First-principles data

At the PBEsol+D3 level, cubic diamond (C) (-1.5% biaxial strain in the (001) plane) shows an effective mass of electrons of 0.39 m0. Measurements on unstrained C (diamond, Fd-3m) find an electron mass of 0.386 m_e (single crystal, conductivity, time-resolved cyclotron resonance).
At the rev-vdW-DF2 level, Al₂NP (space group P-6m2) shows an effective mass of electrons of 0.15 m0.
At the PBE+D4 level, Al₂Ga₂AsP₃ (space group Fmm2) (+2% uniaxial strain along [010], other dimensions held) (remark: doubtful) shows an effective mass of electrons of 0.19 m0.
According to r2SCAN+D3(BJ), SnCdO₃ (space group R32) has an effective mass of electrons of 0.18 m0.
According to PBE, HfZrSnO6 (space group P3m1) has an effective mass of electrons of 0.68 m0.
At the PBE level, a sheet of CaHI shows an effective mass of electrons of 0.63 m0.
According to PBEsol, Sn₂TiZrBa₄O₁₂ (space group I4/mmm) (+2% biaxial strain in the (100) plane, other dimensions held) has an effective mass of electrons of 0.29 m0.
According to LDA, defect chalcopyrite Ga₂CdSe₄ (space group I-4) (+4.5% biaxial strain in the (001) plane, other dimensions held) has an effective mass of electrons of 0.12 m0. In experiments on unstrained Ga2CdSe4 (I-4), the electron mass is 0.14 m_e (single crystal, 13 K, analysis of measured exciton spectra).
According to MS2, TiHfPb₂O₆ (space group R3m) (remark: doubtful) has an effective mass of electrons of 1.20 m0.
According to PBE+D3(BJ), HgPbSe₂ (space group R3m) has an effective mass of electrons of 0.99 m0.
According to GLLB-SC, a 2D sheet of Sc₂Se₂Te (-0.75% biaxial strain in its plane) has an effective mass of electrons of 0.53 m0.
According to r2SCAN, rock-salt BaO (space group Fm-3m) (at 2 GPa) has an effective mass of electrons of 0.47 m0. In experiments on BaO (phase not stated) at ambient pressure, the electron mass is 0.59 m_e (600 K, Hall mobility).
According to revPBE+D3, a 2D sheet of AlN has an effective mass of electrons of 1.76 m0.
At the PBE level, MgMn3F8 (space group Immm) shows an effective mass of electrons of 0.56 m0.
According to LAK, InScN₂ (space group C2) has an effective mass of electrons of 0.20 m0.
At the PBEsol+D3(BJ) level, Li2S (space group P42/mnm) shows an effective mass of electrons of 0.47 m0.
At the GFN1-xTB (tight binding) level, beta-Si₃N₄ (space group P6₃/m) (+3.6% uniaxial strain along [1-100]) shows an effective mass of electrons of 1.29 m0. Experimentally, Si3N4 (amorphous) has an electron mass of 0.5 m_e (film, approximate value).
At the PBEsol level, a 2D sheet of Bi₂S₃ shows an effective mass of electrons of 0.25 m0.
At the PBE+D3(BJ) level, Mo₄S₆SeTe (space group P3m1) (remark: doubtful: the gap is so narrow that the bands may be inverted) shows an effective mass of electrons of 0.64 m0.
According to PBEsol, Al₄GaInN₆ (space group Cm) has an effective mass of electrons of 0.25 m0.
At the r2SCAN level, TaScO₄ (space group P2₁/c) (on the lattice of YTaO4) shows an effective mass of electrons of 0.72 m0.
At the WC level, SnGeO4 (space group P2/c) (+2% biaxial strain in the (001) plane) shows an effective mass of electrons of 0.15 m0.
At the r2SCAN level, Si₂CGe (space group I-42d) (+2% biaxial strain in the (001) plane, other dimensions held) shows an effective mass of electrons of 0.26 m0.
According to PBEsol, Sn₂CdMgO₆ (space group R3) (-0.5% biaxial strain in the (0001) plane) has an effective mass of electrons of 0.23 m0.
At the revPBE level, 8H-SiC (space group P6₃mc) shows an effective mass of electrons of 0.38 m0. As measured, SiC (α, P63mc) has an electron mass of 0.6 m_e (averaged effective mass).
According to PBE, WS₂ (space group P6₃/mmc) (+1.5% uniaxial strain along [1-100], other dimensions held) (remark: doubtful) has an effective mass of electrons of 0.55 m0.
According to PBEsol, Al₅P₄Sb (space group I-4) (remark: doubtful) has an effective mass of electrons of 0.32 m0.
At the PW91 level, a 2D sheet of InSe (+1.5% biaxial strain in its plane) shows an effective mass of electrons of 0.17 m0.
At the r2SCAN level, SnGe2O6 (space group C2) (+2.4% biaxial strain in the (001) plane) shows an effective mass of electrons of 0.41 m0.
At the PBEsol level, kesterite-type SnCu₂MgS₄ (-0.75% uniaxial strain along [001]) shows an effective mass of electrons of 0.09 m0.
At the r2SCAN+D3(BJ) level, SnCs₂ClI₅ (space group I4mm) shows an effective mass of electrons of 0.33 m0.
At the r2SCAN level, proustite (Ag₃AsS₃) (-1.2% biaxial strain in the (0001) plane) (remark: doubtful) shows an effective mass of electrons of 0.48 m0.